1. Hf2VN3 (P-3m1): MACE-MPA-0 (machine-learned potential) (remark: without LO-TO splitting) highest phonon wavenumber at q = 0 (without LO–TO splitting) 506 cm^-1
2. ordered PbS0.5Se0.5, free-standing 2D crystal, uniaxial strain of +2% in the sheet plane, transverse to the shortest primitive vector, no Poisson relaxation: PET-OMat-S (machine-learned potential) (remark: without LO-TO splitting) highest phonon wavenumber at q = 0 (without LO–TO splitting) 239 cm^-1
3. wurtzite GaN, biaxial ε∥ = -1%, (0001) plane: Stillinger-Weber (force field) (remark: without LO-TO splitting) highest phonon wavenumber at q = 0 (without LO–TO splitting) 878 cm^-1 [experiment: unstrained GaN (P63mc): highest zone-centre phonon = 692 cm⁻¹ (300 K, inelastic x-ray scattering)]
4. hexagonal LaIr3Pb2 (P6/mmm): GGA-PBEsol (remark: without LO-TO splitting) highest phonon wavenumber at q = 0 (without LO–TO splitting) 196 cm^-1